Simulation summary

When rutile GeO2 ((001) biaxial strain, ε = -1.5%) is calculated with PBE, the out-of-plane strain ε_⊥ for the (001) orientation is 0.969 %.
When NaNiO2 [Cmcm] (no spin) is calculated with PBEsol, the E − E(FM start) is 131.7 meV per Ni atom.
When TiSi2O6 [C2, #5] is calculated with PBEsol, the ρ_calc is 2.502 g/cm^3, the avg. NN distance r_NN is 1.647 angstrom, the a-axis length is 9.405 angstrom, the lattice constant b is 4.964 angstrom, the cell length c is 5.688 angstrom and the conventional-cell β is 91.40 °.
We ran HSE06@PBE on ordered Si0.25Ge0.75O2 [Immm, #71] ((001) biaxial strain, ε = -3%) and found that its calculated smallest direct gap is 5.045 eV.
When Sb2Se3 [Pnma] (-1.5% uniaxial strain along [001]) is calculated with PET-OMat-S+D3(BJ) (machine-learned potential), the atomic volume is 26 Å³ per atom. In the lab, unstrained Sb2Se3 (Pnma) shows a volume of 27.09 Å³/atom (diffraction).
When WTiRu2O8 [P2/m] (-1.5% uniaxial strain along [001]) is calculated with PBEsol, the density of states within about 0.4 eV of the Fermi energy is 0.524 states/eV per atom, the strain energy is 0.995 meV atom⁻¹ and the applied uniaxial stress (σ > 0 for tension) is -1.806 GPa.
We ran r2SCAN+rVV10 on NiRu [P4/mmm, #123] (applied [001]–[100] shear of +4.5%) and found that its density of states within about 0.2 eV of the Fermi energy is 1.209 states/eV per atom, its mean Fermi velocity ⟨v_F⟩ is 4.097 10⁵ m/s, its strain energy is 14.72 meV atom⁻¹ and its shearing stress (τ) is 8.782 GPa.
We ran MACE-MPA-0+D3(BJ) (machine-learned potential) on CdCl2-type NiCl2 ((0001) biaxial strain, ε = -3%) and found that its atomic volume is 20 Å³ per atom. In the lab, unstrained NiCl2 (R-3m) shows a volume of 20.31 Å³/atom (diffraction).
We ran SCAN on CaCO3 [Pnma, #62] (remark: doubtful) and found that its harmonic mean of the directional hole effective masses is 2.769 m₀.
When RePtS2Se2 [P3m1, #156] is calculated with PBE+D3(BJ), the ρ_calc is 8.995 g/cm^3, the avg. NN distance r_NN is 2.450 angstrom, the a-axis length is 3.295 angstrom, the cell length c is 11.85 angstrom and the mean distance d_avg of the 6 nearest atoms from the Pt site is 2.496 angstrom.
We ran PBE on In2HgSe4 [I-4, #82] and found that its electron band mass is 0.09 m₀.
When TiTaV2C4 [P2/c, #13] ((100) biaxial strain, ε = +0.75%) is calculated with PBE, the maximum first-shell bond length around vanadium is 2.156 angstrom and the out-of-plane strain ε_⊥ for the (100) orientation is -0.453 %.
When anatase HfO2 [I41/amd] is calculated with PBEsol, the calculated smallest direct gap is 4.755 eV. In experiments on HfO2 (monoclinic, P21/c), the smallest direct gap is 5.61 eV (powder, 300 K, diffuse reflectance).
When WTiAs2 [Imm2, #44] ((010) biaxial strain, ε = -1%) is calculated with optB88-vdW, the strain energy is 2.323 meV atom⁻¹ and the mean biaxial stress (tension positive) is -2.270 GPa.
We ran PBEsol on SrO2 [I4/mmm] (on the lattice of BaO2) and found that its lowest zone-centre optic mode frequency (negative when imaginary) is -211.7 1/cm, its ε_∞ (isotropic average) is 3.284, its mean long-wavelength refractive index is 1.812 and its birefringence Δn (n_e − n_o) is 0.084.
We ran PBEsol on Pt2TiZn [Fm-3m, #225] and found that its formation energy from the elements is -0.7 eV per atom.
We ran HSE06@PBE on NbAlO4 [Cmmm, #65] ((010) biaxial strain, ε = +1.6%) and found that its calculated smallest direct gap is 3.420 eV.
When ZrGeO4 [Cmmm] is calculated with rigid-ion Morse (force field), the lowest zone-centre optic mode frequency (negative when imaginary) is 137.5 1/cm.
We ran PET-OMat-S (machine-learned potential) on YMn3Ta3Ge6 [P6mm] (remark: without LO-TO splitting) and found that its highest phonon wavenumber at q = 0 (without LO–TO splitting) is 288 1/cm.
We ran PW91 on NbP [Fm-3m, #225] and found that its density of states within about 0.2 eV of the Fermi energy is 0.773 states/eV per atom.
We ran PBEsol on ordered Ca0.5Sr0.5SnO3 [P4/mmm, #123] and found that its electron band mass is 0.21 m₀.
When rock-salt SrSe [Fm-3m] (at 8 GPa) is calculated with r2SCAN, the m.p. is 3343 K. In the lab, SrSe (Fm-3m) at ambient pressure shows a melting point of 1873 K (phase diagram).
When Mo2TiN3 [P-3m1, #164] is calculated with LDA, the calculated energy band gap is 0.0 eV.
We ran PBE on CsTlBrF2 [Imm2] (+1% uniaxial strain along [001]) and found that its maximum first-shell bond length around fluorine is 2.251 angstrom and its average Poisson strain is -0.295 %.
We ran PET-OMat-S (machine-learned potential) on Sn2Fe3La [P6/mmm, #191] and found that its formation energy from the elements is 0.0 eV per atom.
When defect chalcopyrite Ga2CdSe4 [I-4, #82] ((001) biaxial strain, ε = +1.5%) is calculated with LDA, the atomic volume is 25 Å³ per atom. Experiment gives unstrained Ga2CdSe4 (I-4) a volume of 25.28 Å³/atom (diffraction).
We ran vdW-DF-cx on YCa [Pm-3m, #221] (under uniaxial strain of -3% in the [110] direction) and found that its atomic volume is 34 Å³ per atom.
We ran PBE on VTa3O8 [P2/m, #10] ((001) biaxial strain, ε = +1%) and found that its atomic volume is 12 Å³ per atom.
We ran PBEsol on ordered Sn0.25Si0.75 [Pm, #6] and found that its ρ_calc is 3.626 g/cm^3, its avg. NN distance r_NN is 2.394 angstrom, its a-axis length is 6.980 angstrom, its lattice constant b is 4.033 angstrom, its cell length c is 9.907 angstrom and its conventional-cell β is 90.14 °.
When AlInO3 [R32, #155] ((0001) biaxial strain, ε = -3%) is calculated with PET-MAD-S 1.6 (machine-learned potential), the strain energy is 28.11 meV atom⁻¹ and the mean biaxial stress (tension positive) is -14.53 GPa.
We ran PBEsol on Sr2ZrRuO6 [I4/m] (-2.4% biaxial strain in the (100) plane) and found that its density of states within about 0.2 eV of the Fermi energy is 0.265 states/eV per atom, its near-E_F spin polarization is -91.95 % and its largest atomic spin magnetic moment is 1.398 μB.
When tetragonal YOCl [P4/nmm] is calculated with mBJ, the electron band mass is 1.10 m₀.